MACE-MPA-0 (machine-learned potential) predicts that orthorhombic Co₆RuNi (space group Pmm2) has a bulk modulus K of 211 GPa. When unstrained CsBrF6 (R-3) is measured, the volume is 17.48 Å³/atom (diffraction). r2SCAN predicts that rhombohedral CsBrF₆ (space group R3̄m) (+1.5% strain applied along the [0001] axis) has a volume per atom of 19 Å³ per atom. PBEsol gives TiRh4Al5 (space group P4/mmm) (-2.25% biaxial strain in the (001) plane, other dimensions held) an average DOS within approximately ±0.2 eV of the Fermi level of 0.321 states/eV per atom, an E(ε) − E(0) of 20.19 meV atom⁻¹ and an avg. in-plane stress (+ = tension) of -10.71 GPa. PBEsol predicts that orthorhombic Fe₂PdNi₅ (space group Pmmm) has a volume per atom of 11 Å³ per atom. LDA predicts that trigonal Pt₂Pb₃ (space group P3̄m1) has a C33 of 97.89 GPa, a C44 of 22.63 GPa, a VRH Poisson's ratio of 0.415, a longitudinal acoustic velocity (polycrystalline average) of 2.778 km/s, a transverse wave speed cT in a polycrystalline solid of 1.061 km/s and a θD from the mean sound velocity of 125.6 K. PBEsol predicts that tetragonal HfMn₂Ag₃ (space group P4/mmm) has an E_f of 0.2 eV/atom. N12-SX predicts that orthorhombic Mg₂TiSiN₄ (space group Pmn2₁) has a theoretical bandgap energy of 4.1 eV. AM05 gives Pb4SeSTe2 (space group I-4) a theoretical bandgap energy of 0.6 eV. LDA predicts that cubic PuGe₃ (space group Pm3̄m) (remark: not the ground state) has a total magnetic moment per atom of 0.0 μ_B/atom. SCAN+rVV10 predicts that orthorhombic ZrNiBi (space group Cmcm) has an E_f of -0.4 eV/atom. HSE06 predicts that orthorhombic MgMn₃SeTe₃ (space group Amm2) (remark: not the ground state) has a volume per atom of 31 Å³ per atom. HSE06 predicts that rhombohedral HfPd₄Al₃ (space group R3̄m) has a theoretical bandgap energy of 0.0 eV.